DFT results

r2SCAN meta-GGA predicts that ZrPdAu2 [Pmmn] has an average volume per atom of 17.5 Å³/atom. r2SCAN meta-GGA predicts that Ti7Pd11In2 [P4/mmm] has an average volume per atom of 16.0 Å³/atom. r2SCAN+rVV10 gives MnMo17S36 [Amm2] a modulus of rigidity of 38 GPa and a Young's modulus of 93 GPa. Measurements on MoO3 (orthorhombic alpha-MoO3, Pnma) find a smallest direct gap of 3.2 eV (nanostructure, diffuse reflectance spectroscopy). Measurements on MoO3 (orthorhombic, Pnma) find a density of 4.69 g/cm³. HSE06 hybrid DFT predicts that beta-molybdic oxide [P21/c] has a calculated min. direct gap of 2.97 eV, a mass density of 4.34 g/cm³ and a formation energy with respect to competing phases of 6 meV atom⁻¹. HSE06+D3 predicts that W4Mo5Se6S36 [P3] has a calculated min. direct gap of 2.31 eV, a calculated electronic band gap Eg with SOC included of 2.17 eV, a mass density of 4.06 g/cm³ and a formation energy with respect to competing phases of 60 meV atom⁻¹. r2SCAN meta-GGA predicts that the (01-19) surface plane of Nb3Pt2B7 [P-3m1] has a surface energy σ of 1.54 J m-2. r2SCAN meta-GGA gives MoIr2 [Cmcm] a bulk modulus B of 355 GPa. r2SCAN meta-GGA predicts that Rb2PbW3O12 [R32] has a mass density of 6.52 g/cm³, a formation energy with respect to competing phases of 20 meV atom⁻¹ and an E_coh of 5.60 eV/atom.